crystal; space group; case; theory; remark; result; experiment
lutetium scandium tantalum oxide LuScTa2O8; P2; (001) biaxial strain, ε = -0.75%; r2SCANh; -; calculated lowest direct bandgap 5.609 eV; -
Hf2RhGa intermetallic; Pmmm; lattice parameters set to Ti2RhGa values; WC; -; calculated band-gap energy 0.00 eV; -
MnFe intermetallic; P4/mmm; -; DFT-PBEsol; doubtful; V/N 10.0 Å³/atom; -
wurtzite mercury(II) telluride; -; starting from the wurtzite structure; DFT-PBEsol; -; "elastic tensor component C44 11.34 GPa; polycrystalline Poisson's ratio ν (Hill average) 0.352; longitudinal sound velocity vl (polycrystalline) 2.753 km s⁻¹; transverse sound velocity vt of the polycrystalline aggregate 1.315 km s⁻¹; Debye temperature from elastic constants 135.1 K"; HgTe (F-43m): Poisson's ratio 0.344 (isotropic average of measured elastic constants), longitudinal speed of sound 2.76 km/s (298 K), Debye temperature 147 K